First-principles data

Cs2ThPbSeS3 in Pm | HSE06 hybrid DFT | bulk modulus 35 GPa
WRu₅Si₄ in #123 | HSE06 hybrid DFT | minimum optical phonon frequency ω_min at the Γ point (imaginary modes negative) 39.21 1/cm
MgCd4S5 in R3m | PET-MAD-S 1.6 (machine-learned potential) | bulk modulus 60 GPa
CaLuZn₄ in #216 | DFT (PBEsol) | minimum optical phonon frequency ω_min at the Γ point (imaginary modes negative) 105.1 1/cm | EPC constant λ 0.361 | electron mean free path (EMFP) at 300 K 7.571 nm
TiRuAl₆ in #123 | DFT (PBEsol) | atomic volume 14.8 Å³/atom
Ba₂Cd₂Au₄ZnHg in #21 | PET-MAD-S 1.6 (machine-learned potential) | atomic volume 25.2 Å³/atom
NaBrF₄ in #82 | TASK (remark: doubtful) | hole eff. mass (directional harmonic avg.) 7.106 m_e
Mg₂AgInSe₄ in #121, (100) biaxial strain, ε = +1.5% | PET-OMat-S (machine-learned potential) | minimum optical phonon frequency ω_min at the Γ point (imaginary modes negative) 43.95 1/cm
MnZnSn in #129 | DFT (PBEsol) (remark: not the ground state) | formation energy 0.02 eV per atom
NaGaSSe in I212121 | r2SCAN meta-GGA | hole eff. mass (directional harmonic avg.) 0.599 m_e
A15 Cr3Pt in Pm-3n | r2SCAN-L | density of states N(E) averaged over approximately E_F ± 0.2 eV 1.554 states/eV per atom
SrGa₂O₄ in #11, cell parameters taken from SrIn₂O₄ | r2SCAN meta-GGA (remark: without LO-TO splitting) | highest optical phonon frequency at Γ 541 1/cm
SrPt2Al in R-3m | HSE06 hybrid DFT (remark: doubtful: it includes the strain energy of another functional's geometry) | formation energy -1.00 eV per atom
BaMgTe₂ in #63 | DFT (PBEsol) | calculated E_g (direct) 1.498 eV
gurimite (Ba₃V₂O₈), pressure: 12 GPa | r2SCAN meta-GGA | atomic volume 14.1 Å³/atom [observed: Ba3V2O8 (R-3m) at ambient pressure: volume = 15.79 Å³/atom (diffraction)]
WC-type ZrTe | PET-OMat-S (machine-learned potential) | minimum optical phonon frequency ω_min at the Γ point (imaginary modes negative) 203.7 1/cm
RhPdCuAl in F-43m, +1% biaxial strain in the (111) plane | HSE06 hybrid DFT | calculated bandgap energy 0.00 eV
rock-salt CdS in Fm-3m, +0.5% biaxial strain in the (110) plane | HSE06 hybrid DFT | calculated E_g (direct) 2.702 eV | E(ε) − E(0) 0.436 meV atom⁻¹ | average in-plane stress (tensile positive) 0.686 GPa [observed: unstrained CdS (P63mc): band gap = 2.4 eV (295 K)]
HfPtSi in #62 | PET-OMAD-S (machine-learned potential) | isotropic shear modulus μ (Hill approximation) 93.20 GPa | modulus of elasticity (Hill average) 239.8 GPa | Poisson's ratio (Voigt–Reuss–Hill average) 0.287 | longitudinal wave speed c_L in a polycrystal 4.704 km/s | aggregate shear-wave velocity V_S 2.572 km/s | Debye temperature from elastic constants 340.4 K
Ga2SiS in I-42d | GAM | conduction-band effective mass 0.12 m_e
Ir₅ZnAl₄ in #123 | PET-MAD-S 1.6 (machine-learned potential) | formation energy -0.90 eV per atom
GaBNAs in #187, pressure: 1 GPa | HSE06+D3 | atomic volume 15.9 Å³/atom
Sr₄SbPBr₂ in #119, pressure: 2 GPa | HSE06 hybrid DFT | atomic volume 32.2 Å³/atom
InAlAsSb in #25, uniaxial strain ε = +2.4% along [010] | HSE06 hybrid DFT | calculated E_g (direct) 0.622 eV
In₄PAsSb₂ in #25, under biaxial strain of +1% in the (001) plane, other dimensions fixed | DFT (PBEsol) | minimum optical phonon frequency ω_min at the Γ point (imaginary modes negative) 35.29 1/cm
TaMo₂WN₄ in #38 | HSE06 hybrid DFT | density of states N(E) averaged over approximately E_F ± 0.4 eV 0.311 states/eV per atom | isotropic shear modulus μ (Hill approximation) 203.9 GPa | modulus of elasticity (Hill average) 520.5 GPa | Γ-point frequency of the computational cell's topmost phonon branch 643.3 1/cm | formation energy referenced to the P6̄m2 phases of Mo₃WN₄ and Ta₃WN₄ -11.00 meV atom⁻¹ | Poisson's ratio (Voigt–Reuss–Hill average) 0.277
FrInO2 in I-42d, +2% uniaxial strain along [100] | r2SCAN meta-GGA | E(ε) − E(0) 1.749 meV atom⁻¹ | uniaxial stress (tension positive) 1.319 GPa
In₂SbN in #115 | HSE06 hybrid DFT (remark: doubtful: it includes the strain energy of another functional's geometry) | formation energy referenced to the F4̄3m phases of InSb and InN 399.1 meV atom⁻¹
In₂Si₂S₃O₃ in #1, uniaxial strain ε = +1% along [001] | PET-MAD-S 1.6 (machine-learned potential) | atomic volume 17.2 Å³/atom
Y₂PdAg in #123 | OFR2 | atomic volume 22.0 Å³/atom
K₂NaI₂Br in #71 | r2SCAN meta-GGA | atomic volume 38.6 Å³/atom
PbSiCSn in #160 | DFT-LDA | density of states N(E) averaged over approximately E_F ± 0.2 eV 0.288 states/eV per atom | Fermi-surface average of v_F 9.058 10⁵ m/s | isotropic shear modulus μ (Hill approximation) 14.66 GPa | modulus of elasticity (Hill average) 40.69 GPa | c11 124.2 GPa | c12 52.36 GPa